| Crystal | Space group | Case | Method | Remark | Result | experimental value |
|---|---|---|---|---|---|---|
| La3ScO | Pm-3m | - | PBEsol | - | heat of formation -1.2 eV/atom | - |
| zinc blende BeO | - | - | PBEsol | without LO-TO splitting | ω_max(Γ) 719 1/cm | BeO (bromellite, P63mc): highest zone-centre phonon = 1097 cm⁻¹ (Raman) |
| B2 LiTl | - | - | r²SCAN | - | density of states N(E) averaged over approximately E_F ± 0.2 eV 0.323 states/eV per atom; Fermi velocity averaged over the Fermi surface 13.74 10⁵ m/s | - |
| Ag1 C2 Cu1 F6 O6 S2 | R3 | - | LDA | - | heat of formation -1.4 eV/atom | - |
| Lu1 Ru1 Zn2 | I4/mmm | - | PET-OMAD-S (machine-learned potential) | - | Hill shear modulus 39.86 GPa; VRH Young's modulus 108.7 GPa; C11 156.7 GPa; C12 131.1 GPa; C13 99.09 GPa; C33 228.6 GPa | - |
| As3 Ga1 In4 P2 | Imm2 | +3% biaxial strain in the (001) plane, other dimensions held | r²SCAN | without LO-TO splitting | ω_max(Γ) 305 1/cm | - |
| AgCuGa2Se4 | I-4 | at 6 GPa | HISS | - | calculated VBM–CBM gap 2.2 eV | - |
| Hf2 N1 Zn1 | R-3m | +1.2% biaxial strain in the (0001) plane | r²SCAN | - | lowest optical-branch frequency at the BZ center (negative for an imaginary mode) 112.1 1/cm | - |
| O1 Zn1 | I4cm | -4.5% biaxial strain in the (110) plane, other dimensions held | DD-r2SCANH | - | calculated min. direct gap 3.550 eV | unstrained O1 Zn1 (P63mc): band gap = 3.37 eV (powder, 10 K, photoluminescence) |
| Co1 Cr1 F6 | R-3 | on the lattice of CoWF6 | PBEsol | - | magnetic moment per atom 0.7 μB/atom | - |
| Cd2Zn4TeSSe4 | P1 | - | r²SCAN | - | heat of formation -0.8 eV/atom | - |
| Al1 Li1 O4 Zn2 | I-42m | - | PET-MAD-S 1.6 (machine-learned potential) | - | C44 82.67 GPa; polycrystalline Poisson's ratio ν (Hill average) 0.322; v_L (polycrystal) 6.609 km/s; v_t (polycrystal) 3.389 km/s; elastic Debye temperature θ_D 509.5 K | - |
| Hg2 Mg1 Se5 Zn2 | I-4m2 | - | HSE06 | without LO-TO splitting | ω_max(Γ) 314 1/cm | - |
| Ga1 In2 N3 | P-3m1 | at 15 GPa | PBEsol | - | calculated VBM–CBM gap 0.8 eV | - |
| delafossite AgInO2 | - | +1.2% uniaxial strain along [1-100] | r²SCAN | - | strain energy 0.926 meV atom⁻¹; σ (uniaxial, tension positive) 1.677 GPa | - |
| Al2 Ga3 In1 Sb6 | Pmm2 | - | r²SCAN | - | calculated VBM–CBM gap 0.5 eV | - |